First-principles data

Calculations on YPd$_3$Au$_2$ (space group No. 191) with r2SCAN yield a V/N of 18.7 Å^3/atom. Calculations on MoPd$_7$ (space group No. 139) with r2SCAN yield a volumetric mass density of 11.71 g/cm^3, a signed distance to the hull of all other phases (positive above) of 35 meV per atom, a cohesive energy of 4.35 eV per atom and a total DOS at the Fermi energy of 0.78 per eV per atom. With r2SCAN, we obtain for Hf2TiO6 (space group P42/mnm) a volumetric mass density of 7.82 g/cm^3, a signed distance to the hull of all other phases (positive above) of 50 meV per atom and a cohesive energy of 7.42 eV per atom. With r2SCAN, we obtain for Co$_3$Al$_3$Si (space group No. 166) a volumetric mass density of 5.47 g/cm^3, a signed distance to the hull of all other phases (positive above) of 93 meV per atom, a cohesive energy of 4.64 eV per atom and a total DOS at the Fermi energy of 0.36 per eV per atom. With r2SCAN+rVV10, we obtain for Rb$_3$As$_2$Cl$_9$ (space group No. 62) a hydrogenic donor ionization energy E$_D$ of 54.13 meV, an orbit radius of a donor electron in the hydrogenic model of 8.9 Å and a total (electronic + ionic) dielectric constant ε$_0$ for screening of a point charge of 16.2. Calculations on Mg3Cu3Ga8 (space group Immm) with r2SCAN yield a volumetric mass density of 5.98 g/cm^3, a signed distance to the hull of all other phases (positive above) of 31 meV per atom, a cohesive energy of 2.95 eV per atom and a total DOS at the Fermi energy of 0.20 per eV per atom. With r2SCAN+rVV10, we obtain for Sr$_2$Fe$_2$O$_5$ (space group No. 55) a shear modulus G of 62 GPa and an E-modulus of 159 GPa. With r2SCAN, we obtain for a (311)-oriented surface of Fe$_5$Pd$_7$ (space group No. 12) a surface energy of 1.65 J m⁻². Calculations on a (0001)-oriented surface of Ta$_3$GaC$_2$ (space group No. 194) with the study of adsorption in HSE06+D4 (starting from r2SCAN's structures) yield an E$_{ads}$(H) from HSE06+D4 of -1.59 eV, an E$_{ads}$(N) from HSE06+D4 of -2.39 eV and a hydrogen adsorption energy minus nitrogen adsorption energy using HSE06 with the D4 dispersion correction of 0.793 eV. Calculations on Y$_2$Cu$_2$Zn (space group No. 71) with r2SCAN (remark: the magnetic order is undecided) yield a largest atomic magnetic moment of 0.07 Bohr magnetons, a volume magnetization μ$_{0M}$ of 0.04 T, a Fermi-level spin polarization magnitude of 27 % and a magnetic energy difference ΔE = E$_{other}$ − E$_{FM}$ (lowest-energy other order) of 2 meV per magnetic atom. With r2SCANh, we obtain for Mg$_8$BeZn$_7$Si$_{16}$As$_{32}$ (space group No. 82) a V/N of 22.2 Å^3/atom. With HSE06, we obtain for Ba$_3$SrNb$_2$O$_9$ (space group No. 176) a V/N of 16.5 Å^3/atom. As measured, it has a volume of 16.36 Å³/atom (diffraction).